Computed values

Q: What does HSE06 hybrid DFT give for monoclinic PbPoO3 [Cc]?
A: The calculated bandgap is 3.51 eV.

Q: What does HSE06 hybrid DFT give for rhombohedral MgAl2SiO6 [R3]?
A: The calculated bandgap is 7.96 eV.

Q: What does HSE06+D3 give for orthorhombic ZnAlNOF6 [Ima2]?
A: The calculated bandgap is 3.87 eV.

Task: estimate the HSE06 hybrid DFT result for SnC2NH8I2Br [P1].
Answer: calculated bandgap 1.33 eV

Q: What does r2SCAN+rVV10 give for orthorhombic Cs3KNa2Y2(O2)F10 [Immm]?
A: The calculated bandgap is 3.86 eV.

Task: estimate the HSE06 hybrid DFT result for monoclinic tin arsenide [C2/m].
Answer: calculated bandgap 0.61 eV

Measurements on AgInTe2 (I-42d) find a band gap of 1.03 eV.
Task: estimate the HSE06 hybrid DFT result for AgInTe2 [I-42d].
Answer: calculated bandgap 1.00 eV

Q: What does r2SCAN+rVV10 give for triclinic H2Se4O9 [P-1]?
A: The calculated bandgap is 4.13 eV.

Experimentally, GeS2 (amorphous) has an optical gap of 3.15 eV.
Q: What does HSE06 hybrid DFT give for tetragonal germanium(IV) sulfide [I-42d]?
A: The calculated bandgap is 3.79 eV.

Task: estimate the r2SCAN+rVV10 result for monoclinic Tb4FeCr3O12 [P21/c] (remark: 4f levels left out).
Answer: calculated bandgap 1.39 eV

Measurements on BaTa2O6 (orthorhombic) find a band gap of 4.1 eV.
Task: estimate the G0W0 with spin-orbit coupling result for tetragonal barium metatantalate [P4/mmm].
Answer: calculated bandgap 3.88 eV

Task: estimate the HSE06 hybrid DFT result for calcite LuBO3 [R-3c].
Answer: calculated bandgap 7.00 eV